First-principles data

* KSnAs (P6$_{3}$mc): r²SCAN+rVV10 average volume per atom 31 Å³ per atom [measured: volume 31.13 Å³/atom (diffraction)]
* KNbSe$_{2}$ (P6$_{3}$/mmc): HSE average volume per atom 23 Å³ per atom [measured: volume 22.34 Å³/atom (diffraction)]
* ScBe2C2 (I4/mmm): r²SCAN average volume per atom 8 Å³ per atom
* Ga$_{2}$GeSi$_{3}$P$_{2}$ (R3m): r²SCAN average volume per atom 20 Å³ per atom
* NaPd$_{2}$Si$_{2}$ (I4/mmm): r²SCAN average volume per atom 17 Å³ per atom
* TlScO$_{2}$ (R$\bar{3}$m): r²SCAN+rVV10 average volume per atom 14 Å³ per atom
* InTaN$_{2}$ (I$\bar{4}$2d): r²SCAN average volume per atom 19 Å³ per atom
* Li$_{3}$Au$_{2}$Tl (P4/mmm): r²SCAN average volume per atom 17 Å³ per atom